{"compound": "Ni2In-type SrF2", "method": "DFT-r2SCAN", "volume per atom [Å³/atom]": 14.0, "measured": "SrF2 (Fm-3m): volume 16.26 Å³/atom (diffraction)"}
{"compound": "La4CoSb2", "space_group": "I4/mmm", "method": "r2SCAN+rVV10", "volume per atom [Å³/atom]": 30.7}
{"compound": "Y10Ge3Se7", "space_group": "C2/m", "method": "DFT-r2SCAN", "volume per atom [Å³/atom]": 24.5}
{"compound": "intermetallic Rh5Zn6Ga", "space_group": "Immm", "method": "DFT-r2SCAN", "volume per atom [Å³/atom]": 13.5}